Simulation summary

orthorhombic NiSi (Pnma), -1.5% biaxial strain in the (001) plane; SevenNet-l3i5 (machine-learned potential); average volume per atom 12.1 Å^3/atom [experiment: unstrained NiSi (Pnma): volume 12.09 Å³/atom (diffraction)]
Ti$_3$HfSi$_4$ (Pm); LDA; average volume per atom 14.8 Å^3/atom
2H-WSSe (P63mc); optB88-vdW; average volume per atom 19.7 Å^3/atom
In$_9$ScLu$_2$ (P$\bar{3}$m1), -0.8% biaxial strain in the (11-20) plane; PET-OMAD-S (machine-learned potential); average volume per atom 22.7 Å^3/atom
α-AlNaH$_4$; PBEsol; average volume per atom 10.8 Å^3/atom [experiment: volume 11.92 Å³/atom (diffraction)]
MoNi$_2$ (P6$_3$/mmc); EAM (force field); average volume per atom 12.8 Å^3/atom
tetragonal ZrOS; WC; average volume per atom 13.6 Å^3/atom [experiment: ZrOS (P213): volume 15.40 Å³/atom (diffraction)]
PtSnS$_2$Te$_2$ (P2/m); PET-OMAD-S (machine-learned potential); average volume per atom 23.6 Å^3/atom
Ru$_2$SnPb$_3$O$_9$ (P4/mmm), +1.5% biaxial strain in the (110) plane; SevenNet-0 (machine-learned potential); average volume per atom 13.4 Å^3/atom
MoW$_3$S$_4$Te$_4$ (P3m1), -2% biaxial strain in the (0001) plane; rev-vdW-DF2; average volume per atom 20.7 Å^3/atom
wurtzite GaSb (P6$_3$mc), +2.4% biaxial strain in the (0001) plane; PBEsol; average volume per atom 29.6 Å^3/atom
orthorhombic ScLaO$_3$ (Pnma), +1.2% biaxial strain in the (001) plane; MACE-MPA-0 (machine-learned potential); average volume per atom 13.7 Å^3/atom [experiment: unstrained ScLaO3 (Pnma): volume 13.31 Å³/atom (diffraction)]